First-principles data

According to r2SCAN, CaAuBi in F-43m (remark: without LO-TO splitting) has a top optical phonon of 176 cm⁻¹.
At the LDA level, TiSnS$_3$Se in #156 (remark: without LO-TO splitting) shows a top optical phonon of 368 cm⁻¹.
According to PET-OMAD-S (machine-learned potential), In$_2$Al$_2$PSb$_3$ in #160 has an energy of formation of -0.11 eV per atom.
At the PBEsol level, CoCuGe2 in Pnnm shows a density of states within about 0.2 eV of the Fermi level of 0.529 states/eV per atom.
At the MACE-MPA-0 (machine-learned potential) level, Ag2H6O10SSe in P1 shows a bulk modulus of 22 GPa.
At the PBEsol level, ScHfFe$_4$ in #216 (biaxially strained by +1.5% in the (110) plane) shows a theoretical band gap of 0.00 eV.
According to r2SCAN, GaTaSe$_4$ in #10 has a density of states within about 0.2 eV of the Fermi level of 0.227 states/eV per atom.
According to PET-MAD-S 1.6 (machine-learned potential), Hf$_2$TaC$_3$ in #139 (remark: without LO-TO splitting) has a top optical phonon of 620 cm⁻¹.
According to PBE, Ba3TaTi2O9 in P4/mmm (-4.5% uniaxial strain along [100]) has a lattice constant c of 12.48 Å, a density of 6.935 g/cm³, a mean distance to the nearest neighbour of 2.146 Å, a shortest distance from O to its first shell of neighbours of 1.942 Å, a longest distance from O to its first shell of neighbours of 2.235 Å and a mean transverse strain of 1.309 %.
At the LDA level, SrCu2Ge2 in I4/mmm shows a theoretical band gap of 0.00 eV.
In the lab, BaTiO3 (Amm2) shows a = 3.983, b = 5.675, c = 5.695 Å (diffraction, on the paper's own axes). In the lab, unstrained BaTiO3 (tetragonal, P4mm) shows a density of 6000 kg/m³. According to PBEsol, orthorhombic barium metatitanate (biaxially strained by -2.4% in the (001) plane) has a lattice constant a of 3.866 Å, a lattice constant b of 5.548 Å, a lattice constant c of 5.788 Å, a density of 6.239 g/cm³, a mean distance to the nearest neighbour of 2.057 Å and a shortest distance from Ti to its first shell of neighbours of 1.866 Å.
According to PET-OMat-S (machine-learned potential), Ru$_3$Ga in #194 has a volume of 14.0 Å³ per atom.
At the r2SCAN level, AgAl in #59 (biaxially strained by +2.4% in the (010) plane, cell otherwise fixed) shows a density of states at the Fermi level of 0.240 states/eV per atom.
At the r2SCAN level, CdZnO2 in Cm (started as Cm (form 1)) shows a volume of 14.0 Å³ per atom.
Experiment gives CuS (covellite, P63/mmc) a formation enthalpy of -53.1 kJ/mol (298.15 K). At the PBE level, copper(II) sulphide in #131 shows an energy of formation of -0.14 eV per atom.
At the LDA level, Sc$_4$In$_3$YN$_8$ in #6 (remark: doubtful) shows a mean electron mass of 0.40 electron masses.